Computed values

Within DFT-LDA, trigonal TaCo4Al (P-3m1) ((11-20)-layered antiferromagnetic order) is found to have a net magnetization of 0.3 μB/atom.
Within DFT-LDA, orthorhombic ordered W0.5Mo0.5Si2 (Cmmm) (ε_biax = -1.5% in the (100) plane) is found to have a DOS near E_F (about ±0.2 eV) of 0.076 states/eV per atom, an elastic strain energy of 11.64 meV per atom and a mean in-plane stress (negative in compression) of -9.800 GPa.
Within DFT (PBE), Mo3Al (Fm-3m) is found to have a DOS near E_F (about ±0.2 eV) of 0.849 states/eV per atom, a mean Fermi velocity ⟨v_F⟩ of 4.353 10⁵ m/s, a G_H of 63.98 GPa, a VRH Young's modulus of 174.6 GPa, an elastic stiffness constant C11 of 258.1 GPa and an elastic stiffness constant C12 of 193.5 GPa.
In the lab, unstrained SiC (α, wurtzite, P63mc) shows an electron mass of 0.6 m_e. SiC (P63mc) (+0.8% biaxial strain in the (0001) plane) was studied in GFN1-xTB (tight binding), where its effective mass of electrons equals 0.58 m_0.
Within DFT (PBEsol), monoclinic YScN2 (C2/m) is found to have a minimum first-shell distance around N of 2.247 Å and a maximum first-shell N–neighbour separation r_max of 2.425 Å.
trigonal ScY3O6 (P-3m1) was studied in DFT (PBE), where its effective mass of electrons equals 0.50 m_0.
tetragonal FeCo4 (I4/mmm) (+1% strain applied along the [100] axis) was studied in DFT (PBEsol), where its lattice constant c equals 17.42 Å, its mass density equals 9.143 g/cm³, its mean nearest-neighbour (NN) spacing equals 2.425 Å, its minimum first-shell distance around Co equals 2.418 Å, its maximum first-shell Co–neighbour separation r_max equals 2.509 Å and its average transverse strain equals -0.280 %.
In the lab, AlN (P63mc) shows a volume of 10.43 Å³/atom (diffraction). B1 aluminum nitride was studied in LAK, where its atomic volume equals 8 Å³ per atom.
Within DFT (PBEsol), monoclinic SnGe2O6 (C2) (C2 ordering, 33% unlike pairs) (remark: doubtful: it includes the strain energy of another functional's geometry) is found to have a relative energy taking the C2 atomic ordering with 67% unlike-species pairs as zero of 7.613 meV per atom.
Experimentally, unstrained AlAs (zinc blende, F-43m) has a highest zone-centre phonon of 363 cm⁻¹ (Raman). Within DFT (PBEsol), wurtzite aluminum arsenide (P63mc) (ε_biax = -1% in the (10-10) plane) (remark: without LO-TO splitting) is found to have a highest-frequency Γ mode without LO–TO splitting of 365 cm-1.
Mg6CdSn (P4/mmm) was studied in DFT-LDA (remark: doubtful: the cell isn't fully relaxed), where its calculated band-gap energy equals 0.0 eV.
Sr2ZrMnO6 (P4/mmm) was studied in DFT (PBEsol), where its largest atomic spin magnetic moment equals 2.686 μB.
Within DFT (PBE), Hf3O8 (Cmmm) (remark: doubtful) is found to have a unit-cell parameter b of 11.20 Å.
orthorhombic TlBiMo2O6 (Pmm2) (ε_biax = -3% in the (100) plane) was studied in r2SCAN+rVV10, where its atomic volume equals 13 Å³ per atom.
Within DFT (PBEsol), orthorhombic BAl2As2Sb (Imm2) is found to have a lowest optical phonon frequency at Γ (imaginary shown as negative) of 90.74 cm-1 and an average high-frequency dielectric constant of 11.47.
FeCoNi2 (R3m) (at 6 GPa) was studied in DFT (PBEsol), where its volumetric strain equals -2.595 %.
Within HSE06@PBE, tetragonal SnZnO2 (P4mm) is found to have a calculated band-gap energy of 2.2 eV.
trigonal RuCoPtSi6 (P3m1) (cell parameters taken from RuCoNiSi6) was studied in optB86b-vdW, where its DOS near E_F (about ±0.2 eV) equals 0.329 states/eV per atom.
Within DFT-LDA, Be2YNbSi2 (P-3m1) is found to have a calculated band-gap energy of 0.0 eV.
rhombohedral Cs4BiTaCl12 (R-3m) (ε_biax = -1% in the (0001) plane) was studied in r2SCAN+D3(BJ)-ATM (remark: doubtful: the result may have an error that comes from the set-up or the analysis), where its effective mass of electrons equals 3.66 m_0.
tetragonal Sr2HfTiO6 (P4/mmm) ((001) in-plane biaxial strain of +2%, no out-of-plane cell relaxation) was studied in PET-OMAD-S (machine-learned potential), where its elastic strain energy equals 12.62 meV per atom and its mean in-plane stress (negative in compression) equals 7.532 GPa.
Within PET-MAD-S 1.6+D3(BJ) (machine-learned potential), tetragonal hafnia (P42/nmc) is found to have a lowest optical phonon frequency at Γ (imaginary shown as negative) of 63.18 cm-1.
In experiments on PbSe (Fm-3m), the bulk modulus is 47.9 GPa (rock salt, 298 K, high-pressure neutron powder diffraction). Within rev-vdW-DF2, B1 lead(II) selenide is found to have a bulk modulus K of 50 GPa.
Within DFT (PBE), rhombohedral Ti2RuFeO6 (R3) is found to have a mass density of 5.508 g/cm³, a mean nearest-neighbour (NN) spacing of 1.957 Å, a lattice parameter a of 5.036 Å, a lattice constant c of 14.36 Å and an avg. NN distance at the Ti site (6 neighbors) of 2.029 Å.
orthorhombic ordered Mg0.2Zn0.8O (Imm2) was studied in DFT (r2SCAN) (remark: doubtful), where its m_h* (harmonic average over directions) equals 0.706 m_0.
Within PBE+U, filled skutterudite GdFe4Sb12 is found to have a lattice parameter a of 9.172 Å.
As measured, unstrained BaTiO3 (P4mm) has a highest zone-centre phonon of 515 cm⁻¹ (single crystal, Raman). cubic perovskite BTO (applied [110]–[001] shear of +2.25%) was studied in rigid-ion Morse (force field) (remark: without LO-TO splitting), where its highest-frequency Γ mode without LO–TO splitting equals 655 cm-1.
CaSrSn2O6 (P4/mmm) was studied in DFT (PBE), where its calculated min. direct gap equals 1.672 eV.
trigonal HfSeTe (P3m1) was studied in PBE+D3(BJ), where its atomic volume equals 27 Å³ per atom.
tetragonal rubidium tetrachloropalladate (P4/mmm) (ε_biax = +2.4% in the (001) plane) was studied in PET-MAD-S 1.6 (machine-learned potential), where its elastic strain energy equals 2.842 meV per atom and its mean in-plane stress (negative in compression) equals 0.553 GPa.
Within r2SCAN+SOC, scheelite-type silver pertechnetate (I41/a) is found to have an effective mass of electrons of 1.10 m_0.
Within PET-OMAD-S (machine-learned potential), trigonal ordered In0.5Ga0.5P (P3m1) is found to have an atomic volume of 23 Å³ per atom.